{"formula": "chalcopyrite ZnSnAs₂", "case": "at 6 GPa", "xc": "r2SCAN meta-GGA", "remark": "without LO-TO splitting", "ω_max(Γ) [cm^-1]": 274}
{"formula": "ordered Ga₀.₂₅Al₀.₇₅N", "sg": "Cm, no. 8", "case": "+1% biaxial strain in the (001) plane", "xc": "DFT (PBEsol)", "direction-averaged hole mass m_h (harmonic mean) [m_e]": 0.674, "ΔE vs. the undeformed cell [meV atom⁻¹]": 2.421, "mean in-plane normal stress in the tension-positive convention [GPa]": 3.703}
{"formula": "akimotoite (MgSiO₃)", "sg": "R3̄, no. 148", "xc": "PET-OMAD-S (machine-learned potential)", "cell volume per atom [Å3/atom]": 8.8, "measured": "volume 8.75 Å³/atom (diffraction)"}
{"formula": "LiInHf2O6", "sg": "R3", "case": "+1% uniaxial strain along [0001]", "xc": "MACE-MPA-0 (machine-learned potential)", "cell volume per atom [Å3/atom]": 12.6}
{"formula": "RbY₂CuS₄", "sg": "Cmcm, no. 63", "xc": "DFT (PBEsol)", "lowest Γ-point phonon frequency excluding acoustic modes (imaginary reported as negative) [cm^-1]": 45.62}
{"formula": "TiMoTe₄", "case": "two-dimensional crystal, on the lattice of WMoTe4", "xc": "DFT (PBEsol)", "density of states N(E) averaged over approximately E_F ± 0.2 eV [states/eV per atom]": 0.907}
{"formula": "MgIn₃", "sg": "Pm3̄m, no. 221", "xc": "DFT-LDA", "density [g/cm^3]": 6.674, "mean distance to the closest neighbouring atom [Å]": 3.189, "unit-cell edge length a [Å]": 4.510, "mean distance between the magnesium site and the 12 closest atoms [Å]": 3.189, "measured": "a = 4.6 Å (L1_2 (AuCu3 type))"}
{"formula": "NaH₆TeO₆F", "sg": "R3, no. 146", "case": "-2.4% uniaxial strain along [0001], other dimensions held", "xc": "DFT (PBE)", "m_e* [m_e]": 0.74}
{"formula": "MnNbSn₂", "sg": "P2₁, no. 4", "xc": "AM05", "density of states N(E) averaged over approximately E_F ± 0.2 eV [states/eV per atom]": 0.707, "spin polarization ratio near the Fermi energy [%]": -3.71, "largest atomic spin magnetic moment [μB]": 3.056}
{"formula": "Pd₂RuIrGe₂", "sg": "P6̄m2, no. 187", "xc": "SevenNet-l3i5 (machine-learned potential)", "lowest Γ-point phonon frequency excluding acoustic modes (imaginary reported as negative) [cm^-1]": 38.11}
{"formula": "Li₂VSe₂", "sg": "Fmm2, no. 42", "case": "-1% biaxial strain in the (001) plane", "xc": "DFT (PBEsol)", "cell volume per atom [Å3/atom]": 19.9}
{"formula": "HfNbTi₂O₈", "sg": "P4̄m2, no. 115", "xc": "DFT (PBE)", "cell volume per atom [Å3/atom]": 10.6}